Computed values

Ag<sub>2</sub>CuNTe<sub>4</sub> in I-4; r2SCAN; volumetric mass density 6.581 g/cm^3; mean nearest-neighbour distance 2.414 angstrom; lattice constant a 6.323 angstrom; c 10.14 angstrom; average nearest-neighbor distance at the 4-coordinate N site 2.239 angstrom
trimagnesium diphosphide in C2/m, (001) plane strained biaxially by -2.4%, remaining dimensions unchanged; SevenNet-0 (machine-learned potential); strain-induced change in total energy 11.47 meV atom⁻¹; average in-plane normal stress (+ tensile, − compressive) -3.970 GPa
Hf2Re3Fe in R-3m; r2SCAN; electronic DOS in a window of about ±0.2 eV centered on the Fermi energy 0.592 states/eV per atom; spin polarization near E<sub>F</sub> 0.53 %; largest local magnetic moment (spin contribution) 2.601 μ_B
PbCdTe2 in P3m1; LDA (remark: doubtful: it includes the strain energy of another functional's geometry); enthalpy of formation -0.2 eV atom⁻¹
KLiSn<sub>4</sub>Cl<sub>10</sub> in I422; PBEsol; mean atomic volume 25 Å³ per atom
Zr3TiAs4 in P3m1, at 7.5 GPa; LDA; electronic DOS in a window of about ±0.2 eV centered on the Fermi energy 0.330 states/eV per atom
HfRh4Ag2Si in P4/mmm; WC; electronic DOS in a window of about ±0.2 eV centered on the Fermi energy 0.587 states/eV per atom
CdMg<sub>7</sub>S<sub>6</sub>Se<sub>2</sub> in P3m1; MACE-MPA-0 (machine-learned potential); mean atomic volume 25 Å³ per atom
gallium monosulfide in R-3m, external pressure of 1 GPa; mBEEF; calculated minimum direct energy gap 2.272 eV; vs expt.: GaS (3-layer polytype, R-3m): band gap 2.55 eV (film, room-temperature photoluminescence)
scheelite-type CaMoO4 in I41/a; PBEsol (remark: without LO-TO splitting); highest optical phonon frequency at Γ 874 cm-1; vs expt.: highest zone-centre phonon 880 cm⁻¹ (scheelite, powder, Raman)
HfPo in P63/mmc; r2SCAN+SOC (remark: doubtful); average Fermi velocity 3.681 10⁵ m/s
CaNi<sub>2</sub>Sb<sub>2</sub>O<sub>4</sub>Se<sub>2</sub> in I4/mmm, [110] axis strained uniaxially by -1.2%; r2SCAN+rVV10; calculated band gap E<sub>g</sub> 0.0 eV
Si<sub>2</sub>GeC<sub>3</sub> in Cm, under biaxial strain of -0.8% in the (100) plane; HSE06; calculated minimum direct energy gap 2.533 eV
Y<sub>2</sub>SnGeO<sub>7</sub> in Cm; r2SCAN; CBM effective mass 0.46 m_0
NpCuPO in P4/nmm, [001] axis strained uniaxially by +1.6%; PBEsol; electronic DOS in a window of about ±0.2 eV centered on the Fermi energy 1.341 states/eV per atom; spin polarization near E<sub>F</sub> 95.36 %; largest local magnetic moment (spin contribution) 3.193 μ_B; strain-induced change in total energy 1.460 meV atom⁻¹; uniaxial stress (+ tensile, − compressive) 2.326 GPa
ZrMo<sub>5</sub> in Cmmm; r2SCAN; bulk modulus 230 GPa